DFT results

MoPd3Rh5 [Imm2] | HSE06 | V/N 14.0 Å^3/atom
cubic HfCo₂Sn [Pm-3m] | PET-OMat-S (machine-learned potential) | enthalpy of formation -0.27 eV atom⁻¹
tetragonal Ti₂Fe₂Ir₂SnAl [P-4m2], -3% uniaxial strain along [110] | MACE-MPA-0 (machine-learned potential) | V/N 14.2 Å^3/atom
Mo3Ir [Pm-3n] | HSE06 (remark: doubtful: it includes the strain energy of another functional's geometry) | enthalpy of formation -0.06 eV atom⁻¹
rhombohedral Al₄ZrTi₂O₁₂ [R-3], +1.5% uniaxial strain along [11-20] | rigid-ion Morse (force field) | strain-induced change in total energy 2.063 meV per atom | uniaxial stress (tension positive) 4.527 GPa
cubic xenon [Im-3m], +2.4% shear strain between [001] and [110] | HSE06+D3 | calculated band gap E_g 7.35 eV [experiment: unstrained Xe (solid): band gap = 9.3 eV (direct)]
trigonal ZrSeTe [P3m1] | r2SCAN+rVV10 | near-Fermi-level density of states (DOS, window half-width ≈ 0.2 eV) 0.188 states/eV per atom
monoclinic Ba₂Sr₄N₃H₃ [C2/m], +1.5% biaxial strain in the (010) plane | r2SCAN | V/N 21.2 Å^3/atom
trigonal SrRhO₆Cl [P312] | RPA@r2SCAN | enthalpy of formation -0.63 eV atom⁻¹
MgIn2HfO6 [R-3] | r2SCAN0 | calculated minimum direct band gap 5.511 eV
cubic double perovskite strontium aluminum niobate, +2.25% biaxial strain in the (111) plane | PET-OMat-S (machine-learned potential) | strain-induced change in total energy 12.99 meV per atom | mean in-plane normal stress in the tension-positive convention 7.352 GPa
HfTi2Pt [Ama2] | PBEsol | V/N 16.7 Å^3/atom
SrCaSnGeSe4 [P-1] | PET-OMAD-S (machine-learned potential) | S-wave velocity of the polycrystalline material 2.266 km/s | Debye temperature from elastic constants 251.0 K
RbYbSe2 [P63/mmc] | r2SCAN | bulk elastic modulus 41 GPa
ZrV3 [P4/nmm] | r2SCAN | lowest ω_opt(Γ) (< 0 if imaginary) 28.71 1/cm
monoclinic C₆H₄BCl₃N₂Se [C2/m], at 4.5 GPa | r2SCAN+rVV10 | V/N 11.7 Å^3/atom [experiment: C6H4BCl3N2Se (C2/m) at ambient pressure: volume = 14.43 Å³/atom (296 K, diffraction)]
hexagonal Zr₂InN [P6₃/mmc], -1% uniaxial strain along [0001] | HSE06 | near-Fermi-level density of states (DOS, window half-width ≈ 0.2 eV) 0.341 states/eV per atom | strain-induced change in total energy 0.766 meV per atom | uniaxial stress (tension positive) -1.752 GPa
alpha-dibismuth tritelluride, +0.8% uniaxial strain along [0001] | r2SCAN+D3(BJ) | electron effective mass m* 0.13 mₑ [experiment: unstrained Bi2Te3 (tetradymite, R-3m): electron mass = 0.58 m_e (density-of-states)]
monoclinic CrAsS₄ [C2/m], started as C2/m (form 2) | rVV10 | near-Fermi-level density of states (DOS, window half-width ≈ 0.2 eV) 0.541 states/eV per atom | spin polarization around the Fermi energy 28.44 % | maximum site-projected spin moment 2.203 Bohr magnetons | ΔE relative to C2/m (form 1) -30.83 meV per atom
tetragonal NpCuSbO [P4/nmm], +1.8% shear strain between [110] and [001] | PBEsol | net magnetic moment μ 0.82 μB/atom
Y2Co2CPb2 [C2/m] | PET-OMat-S (machine-learned potential) | V/N 19.7 Å^3/atom
trigonal Ta₂Nb₂CN [P3m1] | HSE06 | calculated band gap E_g 0.00 eV
trigonal SrHfP₂O₈ [P-3] | HSE06 | photon energy at which the absorption coefficient reaches 10 μm⁻¹ 6.942 eV | reflectance at 589 nm 6.911 % | 589 nm refractive index 1.713 | extinction coefficient κ (λ = 589 nm) 0.000 | 193 nm refractive index 2.025 | extinction coefficient κ (λ = 193 nm) 0.069
trigonal Ga₂TeSe [P3m1] | evGW0@r2SCAN | calculated band gap E_g 1.57 eV [experiment: GaTe0.5Se0.5 (alloy, monoclinic, C2/m): band gap = 1.8 eV (nanostructure, photoluminescence)]